DFT results

3R-CuInO2, +0.8% isotropic strain within the (11-20) plane
functional: DFT-PBEsol
remark: without LO-TO splitting
highest phonon wavenumber at q = 0 (without LO–TO splitting): 642 cm^-1
measured: unstrained CuInO2 (3-layer polytype, R-3m): highest zone-centre phonon 678 cm⁻¹ (powder, Raman)

Y3Si6N11 (P4bm, no. 100), -1.5% isotropic strain within the (001) plane
functional: HSE06@PBE
calculated band gap E_g: 4.47 eV

Ga3AlN3Sb (P3m1, no. 156), +2% isotropic strain within the (0001) plane
functional: rev-vdW-DF2
strain component in the direction normal to (0001): -0.561 %

LaAl4 (I4/mmm, no. 139)
functional: DFT-PBE
calculated density: 3.846 g/cc
⟨d_NN⟩: 2.759 Å
unit-cell parameter a: 4.347 Å
c: 11.28 Å
mean distance between the lanthanum site and the 16 closest atoms: 3.446 Å
measured: density 4.08 g/cm³ (tetragonal, X-ray density), a = 4.43 Å (BaAl4 type)

MgZn2O3 (P3m1, no. 156), 17% unlike-species pairs, P3m1 ordering
functional: rigid-ion Morse (force field)
relative energy vs. P63mc ordering: 0.164 meV per atom

TaTiSi2 (Cmmm), -1% biaxial strain in the (001) plane
functional: DFT-PBEsol
unit-cell parameter a: 3.503 Å
b-axis lattice constant: 4.448 Å
c: 7.572 Å
calculated density: 8.022 g/cc
⟨d_NN⟩: 2.561 Å
minimum first-shell coordination distance d_min of Ti: 2.542 Å

LaScO3 (I4/mcm), at 7.5 GPa
functional: SevenNet-0+D3(BJ) (machine-learned potential)
mean atomic volume: 12.6 Å3/atom
measured: LaScO3 (Pnma) at ambient pressure: volume 13.31 Å³/atom (diffraction)

WMo2 (Fmmm)
functional: DFT-PBEsol
mean atomic volume: 15.4 Å3/atom